According to GGA-PBEsol, monoclinic ScTlSeS (P21/m, monoclinic) (2/2 superlattice) has a formation energy of -1.33 eV per atom. At the optB88-vdW level, orthorhombic FeNiB2 (Pmc21, orthorhombic) (remark: doubtful: it includes the strain energy of another functional's geometry) shows a formation energy of -0.30 eV per atom. According to r2SCAN+rVV10, rhombohedral Mo2TeSSe2 (R3m, rhombohedral) (1/1 superlattice) (remark: doubtful: it includes the strain energy of another functional's geometry) has a formation energy of -0.66 eV per atom. According to GGA-PBE, monoclinic Co2Ni2SiGe3 (Pm, monoclinic) (1/1 superlattice) has a formation energy of -0.33 eV per atom. At the PET-OMat-S (machine-learned potential) level, FeCoPd (P3m1) shows a formation energy of 0.07 eV per atom. At the PBE+D2 level, NbMoSe2S2 (P-6m2) (2 + 2 superlattice) (remark: doubtful: it includes the strain energy of another functional's geometry) shows a formation energy of -0.87 eV per atom. According to SevenNet-l3i5 (machine-learned potential), orthorhombic CsSnClIBr (Pmmm, orthorhombic) (1/1 superlattice) has a formation energy of -1.26 eV per atom. At the MACE-MPA-0 (machine-learned potential) level, tetragonal MgLaScO4 (P4/nmm, tetragonal) (2/2 superlattice) shows a formation energy of -3.14 eV per atom. According to PBEsol+D3(BJ), antifluorite Na2Se (Fm-3m) has a formation energy of -1.06 eV per atom. As measured, it has a formation enthalpy of -343 kJ/mol (reaction calorimetry in liquid ammonia). At the PBE+D3 level, tetragonal SrO2 (strontium peroxide) (I4/mmm, tetragonal) shows a formation energy of -2.07 eV per atom. Experiment gives it a formation enthalpy of -633.4 kJ/mol (298 K). According to GGA-PBEsol, orthorhombic CsKNa2Au4 (Pmmm, orthorhombic) (3/3 superlattice) has a formation energy of -0.16 eV per atom. At the GGA-PBEsol level, triclinic CoCuAs2P2 (P1, triclinic) (4/4 superlattice) (remark: doubtful: it includes the strain energy of another functional's geometry) shows a formation energy of -0.16 eV per atom. At the r²SCAN level, CoPdNi (P3m1) (remark: doubtful: it includes the strain energy of another functional's geometry) shows a formation energy of 0.08 eV per atom. At the PET-OMat-S (machine-learned potential) level, cubic SrNaIn2 (Fm-3m, cubic) shows a formation energy of -0.27 eV per atom. According to GGA-PBE, monoclinic Ga3AlP2SbAs (Cm, monoclinic) (3/3 superlattice) has a formation energy of -0.32 eV per atom. At the DFT-LDA level, trigonal SrMg2Bi2 (P-3m1, trigonal) (remark: doubtful: it includes the strain energy of another functional's geometry) shows a formation energy of -0.65 eV per atom. According to PET-OMat-S (machine-learned potential), tetragonal Sn2Pb2Se2TeS (P4/mmm, tetragonal) (3/3 superlattice) has a formation energy of -0.42 eV per atom. At the PET-OMAD-S (machine-learned potential) level, tetragonal AgPtCuAl (P4/mmm, tetragonal) (1/1 superlattice) shows a formation energy of -0.40 eV per atom. At the GGA-PBE level, tetragonal ZnCdTe2 (P-4m2, tetragonal) (remark: doubtful: it includes the strain energy of another functional's geometry) shows a formation energy of -0.43 eV per atom. At the GGA-PBEsol level, orthorhombic RbKNb2O6 (Pma2, orthorhombic) (2/2 superlattice) (remark: doubtful: it includes the strain energy of another functional's geometry) shows a formation energy of -2.64 eV per atom. At the r2SCAN+rVV10 level, orthorhombic MnWSi2 (Amm2, orthorhombic) (remark: doubtful: it includes the strain energy of another functional's geometry) shows a formation energy of 0.04 eV per atom. According to PET-OMAD-S (machine-learned potential), monoclinic TaAsP (P2/m, monoclinic) (1/1 superlattice) has a formation energy of -0.62 eV per atom. At the DFT-LDA level, tetragonal CaSnF2I2 (P4mm, tetragonal) (remark: doubtful: it includes the strain energy of another functional's geometry) shows a formation energy of -2.36 eV per atom. At the PET-OMat-S (machine-learned potential) level, rhombohedral W2N (ditungsten nitride) (R-3m, rhombohedral) shows a formation energy of -0.17 eV per atom. Experimentally, W2N (Fm-3m) has a formation enthalpy of -17.2 kcal/mol (298 K). According to r²SCAN, orthorhombic MoWGe2Si2 (Amm2, orthorhombic) (1/1 superlattice) (remark: doubtful: it includes the strain energy of another functional's geometry) has a formation energy of -0.17 eV per atom. At the PW91 level, monoclinic Co2NiPdGeSi3 (Pm, monoclinic) (2/2 superlattice) (remark: doubtful: it includes the strain energy of another functional's geometry) shows a formation energy of -0.43 eV per atom. At the GGA-PBEsol level, AgCu2Sn (Pmm2) shows a formation energy of 0.03 eV per atom. At the GGA-PBEsol level, orthorhombic Ag2InGaSe4 (P2221, orthorhombic) (2/2 superlattice) shows a formation energy of -0.39 eV per atom. According to WC, orthorhombic Mn2AsP (Pmc21, orthorhombic) (3/3 superlattice) (remark: doubtful: it includes the strain energy of another functional's geometry) has a formation energy of -0.49 eV per atom. According to DFT-LDA, orthorhombic FeCoPdNi (Pmmm, orthorhombic) (remark: doubtful: it includes the strain energy of another functional's geometry) has a formation energy of 0.02 eV per atom. According to GGA-PBE, monoclinic NiPdGe2 (P21/m, monoclinic) (1/1 superlattice) has a formation energy of -0.37 eV per atom. At the PET-OMAD-S+D3(BJ) (machine-learned potential) level, hexagonal Cs2Ca2Br3Cl3 (P-6m2, hexagonal) (1/1 superlattice) shows a formation energy of -2.32 eV per atom.